trigonal Al3Co4Ag (space group No. 156) / PBEsol / ρ_calc 6.917 g/cm^3 / average nearest-neighbour interatomic distance 2.453 Å / lattice parameter a 2.690 Å / c 16.26 Å / average Al-site bond length (12 nearest neighbors) 2.662 Å
trigonal Mo4Ir3Ni3 (space group No. 156) / PBEsol / ρ_calc 13.79 g/cm^3 / average nearest-neighbour interatomic distance 2.606 Å / lattice parameter a 2.702 Å / c 21.65 Å / average Ir-site bond length (12 nearest neighbors) 2.660 Å
monoclinic Bi3AsS3Te3 (space group No. 6) / r2SCAN+rVV10 / ρ_calc 6.725 g/cm^3 / average nearest-neighbour interatomic distance 2.825 Å / lattice parameter a 7.133 Å / b lattice parameter 4.092 Å / c 10.31 Å / β angle of the conventional unit cell 104.2 deg
trigonal RbIrS2 (space group No. 164) / HSE06 / ρ_calc 6.665 g/cm^3 / average nearest-neighbour interatomic distance 2.624 Å / lattice parameter a 3.692 Å / c 7.213 Å / average Rb-site bond length (8 nearest neighbors) 3.359 Å
tetragonal IrAuCd2In2 (space group No. 123) / r2SCAN / ρ_calc 10.45 g/cm^3 / average nearest-neighbour interatomic distance 2.754 Å / lattice parameter a 4.522 Å / c 26.23 Å / average Ir-site bond length (8 nearest neighbors) 2.742 Å
Li6PO5F (space group F-43m) / HSE06 / ρ_calc 2.139 g/cm^3 / average nearest-neighbour interatomic distance 1.832 Å / lattice parameter a 8.107 Å / average F-site bond length (12 nearest neighbors) 2.869 Å
monoclinic La3AsOS2 (space group No. 12) / r2SCAN / ρ_calc 5.369 g/cm^3 / average nearest-neighbour interatomic distance 2.696 Å / lattice parameter a 20.28 Å / b lattice parameter 4.215 Å / c 8.486 Å / β angle of the conventional unit cell 102.8 deg
monoclinic ordered BaMg0.5Hg0.5O2 (space group No. 10) / PBEsol / ρ_calc 5.154 g/cm^3 / average nearest-neighbour interatomic distance 2.088 Å / lattice parameter a 6.827 Å / b lattice parameter 4.053 Å / c 6.985 Å / β angle of the conventional unit cell 110.1 deg
tetragonal U2RuC2 (space group No. 139) / PBEsol / ρ_calc 14.05 g/cm^3 / average nearest-neighbour interatomic distance 2.180 Å / lattice parameter a 3.398 Å / c 12.31 Å / average Ru-site bond length (2 nearest neighbors) 2.126 Å; vs measured: c = 12.57 Å (filled MoSi2 type)
orthorhombic ordered Ta0.5Nb2.5Co2Ni (space group No. 44) / PBEsol / ρ_calc 10.00 g/cm^3 / average nearest-neighbour interatomic distance 2.510 Å / lattice parameter a 4.213 Å / b lattice parameter 12.04 Å / c 6.534 Å / average Ta-site bond length (8 nearest neighbors) 2.476 Å
tetragonal In4GeSb2Se (space group No. 121) / r2SCAN (remark: doubtful: two programs disagree under PBEsol) / ρ_calc 5.462 g/cm^3
KMnSb (space group P4/nmm) / PBEsol / ρ_calc 4.325 g/cm^3 / average nearest-neighbour interatomic distance 2.957 Å / lattice parameter a 4.500 Å / c 8.184 Å / average K-site bond length (18 nearest neighbors) 3.926 Å; vs measured: a = 4.648 Å (295 K, neutron powder diffraction)
Pb3SnCd2S6 (space group P-3m1) / r2SCAN / ρ_calc 6.651 g/cm^3 / average nearest-neighbour interatomic distance 2.858 Å / lattice parameter a 4.086 Å / c 39.97 Å / average S-site bond length (6 nearest neighbors) 2.890 Å
Mo4Cu3 (space group Fmmm) / r2SCAN / ρ_calc 9.794 g/cm^3 / average nearest-neighbour interatomic distance 2.584 Å / lattice parameter a 3.392 Å / b lattice parameter 3.900 Å / c 29.45 Å / average Cu-site bond length (14 nearest neighbors) 2.799 Å
LiLuNiPb (space group F-43m), +0.5% biaxial strain in the (001) plane / HSE06 / ρ_calc 10.64 g/cm^3 / average nearest-neighbour interatomic distance 2.832 Å / smallest first-neighbour distance of lithium 2.832 Å / d_max from Li to its first coordination shell 2.832 Å / out-of-plane strain ε_⊥ for the (001) orientation -0.381 %
orthorhombic ordered In0.8Ga0.2As0.1P0.1Sb0.8 (space group No. 21) / r2SCAN / ρ_calc 5.509 g/cm^3 / average nearest-neighbour interatomic distance 2.720 Å / lattice parameter a 6.358 Å / b lattice parameter 31.88 Å / c 6.358 Å / average Ga-site bond length (4 nearest neighbors) 2.692 Å
tetragonal TaTi2Mo13 (space group No. 123) / r2SCAN / ρ_calc 10.05 g/cm^3 / average nearest-neighbour interatomic distance 2.728 Å / lattice parameter a 6.315 Å / c 6.313 Å / average Ti-site bond length (8 nearest neighbors) 2.735 Å
monoclinic C10F8N2 (space group No. 14) / r2SCAN+D3(BJ) / ρ_calc 1.892 g/cm^3 / average nearest-neighbour interatomic distance 1.308 Å / lattice parameter a 4.609 Å / b lattice parameter 9.672 Å / c 11.87 Å / β angle of the conventional unit cell 94.98 deg
monoclinic TlGeTe3 (space group No. 11), at 0.5 GPa / r2SCAN (remark: doubtful: the cells may differ in a second way, such as a distortion that only some of them made, so their differences needn't come from the stated change) / ρ_calc 7.163 g/cm^3 / average nearest-neighbour interatomic distance 3.004 Å / smallest first-neighbour distance of tellurium 2.863 Å / d_max from Te to its first coordination shell 3.665 Å / volumetric change -3.828 %
cubic Sc2Hg3Sb4 (space group No. 215), uniaxially strained by +1.2% along [110] / r2SCAN / ρ_calc 6.793 g/cm^3 / average nearest-neighbour interatomic distance 2.856 Å / smallest first-neighbour distance of scandium 2.850 Å / d_max from Sc to its first coordination shell 2.869 Å / average lateral strain -0.456 %
tetragonal HfNbCoSi2 (space group No. 119) / PBEsol / ρ_calc 8.398 g/cm^3 / average nearest-neighbour interatomic distance 2.487 Å / lattice parameter a 3.583 Å / c 11.90 Å / average Nb-site bond length (8 nearest neighbors) 2.781 Å
LiGeP (space group P63mc) / r2SCAN / ρ_calc 3.277 g/cm^3 / average nearest-neighbour interatomic distance 2.506 Å / lattice parameter a 3.579 Å / average Li-site bond length (6 nearest neighbors) 2.827 Å
orthorhombic Ba2SnO4 (space group No. 70) / r2SCAN / ρ_calc 5.372 g/cm^3 / average nearest-neighbour interatomic distance 2.164 Å / lattice parameter a 7.129 Å / b lattice parameter 11.36 Å / c 13.96 Å / average Ba-site bond length (6 nearest neighbors) 2.715 Å; vs measured: Ba2SnO4 (I4/mmm): density 6.4 g/cm³ (nanostructure, experimental, nanocrystalline powder, hydrostatic in toluene)
B2SbAs (space group Cm) / r2SCAN / ρ_calc 5.707 g/cm^3 / average nearest-neighbour interatomic distance 2.126 Å / lattice parameter a 13.21 Å / b lattice parameter 3.537 Å / c 8.486 Å / β angle of the conventional unit cell 106.0 deg
tetragonal Sc5In4Tl (space group No. 123) / r2SCAN / ρ_calc 6.560 g/cm^3 / average nearest-neighbour interatomic distance 3.125 Å / lattice parameter a 3.249 Å / c 21.30 Å / average Tl-site bond length (12 nearest neighbors) 3.190 Å
tetragonal ordered PbZr0.5Hf0.5O3 (space group No. 99) / PBEsol / ρ_calc 9.115 g/cm^3 / average nearest-neighbour interatomic distance 2.134 Å / lattice parameter a 4.107 Å / c 8.425 Å / mean first-shell distance at the Hf site 1.969 Å
rhombohedral Ga4BN2As3 (space group No. 160) / r2SCAN / ρ_calc 5.313 g/cm^3 / average nearest-neighbour interatomic distance 2.095 Å / lattice parameter a 3.636 Å / c 44.43 Å / mean first-shell distance at the As site 2.326 Å
orthorhombic ordered SnS0.75Se0.25 (space group No. 25) / r2SCAN+rVV10 / ρ_calc 5.491 g/cm^3 / average nearest-neighbour interatomic distance 2.606 Å / lattice parameter a 4.113 Å / b lattice parameter 4.119 Å / c 11.60 Å / average Sn-site bond length (5 nearest neighbors) 2.861 Å
tetragonal TaS (space group No. 109) / r2SCAN / ρ_calc 11.51 g/cm^3 / average nearest-neighbour interatomic distance 2.502 Å / lattice parameter a 3.313 Å / c 11.20 Å / average Ta-site bond length (6 nearest neighbors) 2.514 Å; vs measured: TaS (phase not stated): density 9.2 g/cm³
rhombohedral InBPAs (space group No. 160) / r2SCAN / ρ_calc 5.160 g/cm^3 / average nearest-neighbour interatomic distance 2.143 Å / lattice parameter a 3.123 Å / c 26.47 Å / average In-site bond length (4 nearest neighbors) 3.007 Å
Sc3Pt (space group Cmcm) / r2SCAN / ρ_calc 6.241 g/cm^3 / average nearest-neighbour interatomic distance 2.740 Å / lattice parameter a 3.521 Å / b lattice parameter 11.39 Å / c 8.755 Å / average Pt-site bond length (6 nearest neighbors) 2.741 Å
tolbachite (CuCl2) / rev-vdW-DF2 / ρ_calc 3.472 g/cm^3 / average nearest-neighbour interatomic distance 2.286 Å / lattice parameter a 6.840 Å / b lattice parameter 3.316 Å / c 6.535 Å / β angle of the conventional unit cell 119.8 deg; vs measured: density 3.4 g/cm³ (monoclinic, 298 K), a = 6.897, b = 3.296, c = 6.816 Å (monoclinic layered, 293 K, x-ray powder diffraction, on the paper's own axes)